Calculated properties

When delafossite AgInO2 (space group R-3m) (-3% uniaxial strain along [11-20], other dimensions held) is calculated with r2SCAN meta-GGA, the lowest ω<sub>opt</sub>(Γ) (< 0 if imaginary) is 77.88 cm⁻¹.

We ran DFT (PBEsol) on tetragonal In2 Sc3 Zn1 (space group P4/mmm, no. 123) and found that its DOS within ~0.4 eV of E<sub>F</sub> is 0.676 states/eV per atom and its frequency of the highest optical mode at Γ in the computed cell is 255.5 cm⁻¹.

When Cd5Hg2S6Se (space group Imm2) is calculated with DFT (PBEsol), the formation enthalpy is -0.51 eV/atom.

When cubic ordered Ti<sub>0.5</sub>Zr<sub>0.5</sub>Zn (space group Fm-3m, no. 225) (at the lattice parameters of HfZrZn<sub>2</sub>) is calculated with DFT (PBEsol), the computed bandgap is 0.00 eV.

When rhombohedral ordered AlP<sub>0.2</sub>Sb<sub>0.8</sub> (space group R3m, no. 160) is calculated with vdW-DF2 (remark: without LO-TO splitting), the highest-frequency Γ mode without LO–TO splitting is 385 cm⁻¹.

When alpha′-Ag<sub>3</sub>In (space group Pm-3m, no. 221) is calculated with r²SCAN+rVV10, the volume per atom is 18.0 Å³ per atom. Measurements on Ag3In (Pm-3m) find a volume of 17.79 Å³/atom (diffraction).

When monoclinic Al1 Ga1 O8 Sb2 (space group P2, no. 3) is calculated with SevenNet-l3i5 (machine-learned potential), the Hill shear modulus is 100.4 GPa, the Hill-averaged Young's modulus is 253.8 GPa, the frequency of the highest optical mode at Γ in the computed cell is 744.6 cm⁻¹, the Poisson's ratio ν<sub>H</sub> in the Hill approximation is 0.263, the aggregate compressional wave velocity V<sub>P</sub> is 7.166 km s⁻¹ and the isotropic aggregate V<sub>S</sub> is 4.062 km s⁻¹.

We ran MACE-MPA-0 (machine-learned potential) on monoclinic Bi2 La1 Lu5 O6 (space group Cm, no. 8) (remark: doubtful: it relaxed to a cell whose proportions differ from the given one's by over 8%) and found that its compression modulus is 89 GPa.

We ran HSE06 hybrid DFT on HgZnSTe (space group R3m) and found that its computed bandgap is 0.00 eV.

We ran rSCAN on orthorhombic Ir1 Pt2 Zn1 (space group Cmmm, no. 65) and found that its volume per atom is 14.6 Å³ per atom.

When monoclinic Ag1 Bi1 In2 Ni1 Sb1 (space group C2, no. 5) (under 8 GPa pressure) is calculated with r2SCAN meta-GGA, the volume per atom is 20.1 Å³ per atom.

When TiMoPt6 (space group P4/mmm) is calculated with PET-OMat-S (machine-learned potential) (remark: without LO-TO splitting), the highest-frequency Γ mode without LO–TO splitting is 228 cm⁻¹.